{"formula": "TbY2AuZn2", "sg": "P-3m1, no. 164", "xc": "HSE", "theoretical VBM–CBM gap [eV]": 0.0}
{"formula": "In2AlGaO6", "sg": "Cm, no. 8", "xc": "HSE06+D3(BJ)", "theoretical VBM–CBM gap [eV]": 3.8}
{"formula": "PbCdS2", "sg": "P3m1", "case": "on the lattice of PbCdSe2", "xc": "HISS", "theoretical VBM–CBM gap [eV]": 2.3}
{"formula": "AgAl4", "sg": "R-3m, no. 166", "xc": "HISS", "theoretical VBM–CBM gap [eV]": 0.0}
{"formula": "Cs2CaCdP2", "sg": "P-4m2", "xc": "HSE", "theoretical VBM–CBM gap [eV]": 1.7}
{"formula": "NiRe2O8", "sg": "P-3m1, no. 164", "case": "+3% biaxial strain in the (0001) plane", "xc": "SCAN+rVV10", "theoretical VBM–CBM gap [eV]": 3.2}
{"formula": "ZrAl2B6", "sg": "R-3m, no. 166", "xc": "HSE", "theoretical VBM–CBM gap [eV]": 0.0}
{"formula": "NbIr3", "sg": "P63/mmc, no. 194", "case": "on the lattice of WIr3", "xc": "WC", "theoretical VBM–CBM gap [eV]": 0.0}
{"formula": "HfMo2CN2", "sg": "I4mm", "case": "on the lattice of HfNb2CN2", "xc": "HSE12s+SOC", "theoretical VBM–CBM gap [eV]": 0.0}
{"formula": "Na2SrPbI6", "sg": "R3, no. 146", "xc": "HSE", "theoretical VBM–CBM gap [eV]": 4.2}
{"formula": "RbAlSi", "sg": "P63/mmc, no. 194", "case": "on the lattice of KAlSi", "xc": "revPBE0", "theoretical VBM–CBM gap [eV]": 1.6}
{"formula": "delafossite CuInO2", "sg": "R-3m", "case": "+1.2% shear strain between [0001] and [1-100]", "xc": "PBE0", "theoretical VBM–CBM gap [eV]": 2.5}
{"formula": "In5P3AsSb", "sg": "R3m", "xc": "r2SCAN0", "theoretical VBM–CBM gap [eV]": 0.7}
{"formula": "BeCdZn2S4", "sg": "R3m, no. 160", "case": "+3% biaxial strain in the (0001) plane", "xc": "DSH", "theoretical VBM–CBM gap [eV]": 3.5}
{"formula": "Fr2Au6SeS3", "sg": "Cm, no. 8", "xc": "r2SCAN0", "theoretical VBM–CBM gap [eV]": 3.4}
{"formula": "body-centered cubic V", "xc": "GGA-PBEsol", "theoretical VBM–CBM gap [eV]": 0.0, "measured": "band gap = 0 eV (a metal, no gap)"}
{"formula": "Cd3Sc3P3SeS2", "sg": "Cm, no. 8", "xc": "r²SCAN", "theoretical VBM–CBM gap [eV]": 2.4}
{"formula": "In3GaAlP5", "sg": "Cm, no. 8", "case": "at 2 GPa", "xc": "HSE", "theoretical VBM–CBM gap [eV]": 2.1}
{"formula": "CsRb2Ir3S6", "sg": "Cm, no. 8", "case": "+2% biaxial strain in the (001) plane", "xc": "DD-RSH-CAM", "theoretical VBM–CBM gap [eV]": 2.7}
{"formula": "Mn2SnSe4", "sg": "P2/m, no. 10", "xc": "HSE", "theoretical VBM–CBM gap [eV]": 0.8}
{"formula": "Ti2NbV2Fe", "sg": "C2/m, no. 12", "xc": "HSE12s", "theoretical VBM–CBM gap [eV]": 0.0}
{"formula": "MgPbSnSe3", "sg": "P3m1, no. 156", "xc": "HSE", "theoretical VBM–CBM gap [eV]": 0.5}
{"formula": "Ga4BAs5", "sg": "I-4m2, no. 119", "xc": "HSEsol", "theoretical VBM–CBM gap [eV]": 1.2}
{"formula": "Cd3HgSTe3", "sg": "R3m, no. 160", "xc": "HSE", "theoretical VBM–CBM gap [eV]": 0.6}
{"formula": "ScZrRuZn", "sg": "F-43m", "xc": "sX-LDA", "theoretical VBM–CBM gap [eV]": 0.0}
{"formula": "Ti2MoAu", "sg": "Fm-3m, no. 225", "xc": "r2SCAN-L", "theoretical VBM–CBM gap [eV]": 0.0}
{"formula": "LaNi2P2", "sg": "I4/mmm", "case": "+1% biaxial strain in the (001) plane", "xc": "HSEsol+SOC", "theoretical VBM–CBM gap [eV]": 0.0, "measured": "unstrained LaNi2P2 (I4/mmm): band gap = 0 eV (metallic, no gap)"}
{"formula": "VMoN2", "sg": "P312, no. 149", "xc": "TPSS", "theoretical VBM–CBM gap [eV]": 0.0}
{"formula": "Ti2SnGeO8", "sg": "Cmmm, no. 65", "xc": "LDA", "theoretical VBM–CBM gap [eV]": 1.4}
{"formula": "AlTeAt", "sg": "P-1, no. 2", "xc": "HSE06+D3(BJ)", "theoretical VBM–CBM gap [eV]": 1.9}
{"formula": "CsTaOI3Br", "sg": "P1, no. 1", "xc": "HSE06+D3(BJ)", "theoretical VBM–CBM gap [eV]": 1.9}
{"formula": "SnGeO4", "sg": "Cmmm, no. 65", "xc": "GGA-PBEsol", "theoretical VBM–CBM gap [eV]": 1.0}